When MgRePd6 in I4mm is calculated with DFT-PBEsol, the formation energy from the elements is -0.17 eV per atom.
When tantalum ditelluride in P6₃/mmc is calculated with BEEF-vdW, the theoretical band gap E_g is 0.00 eV. Experimentally, TaTe2 (C2/m) has a band gap of 0 eV (metallic, no gap).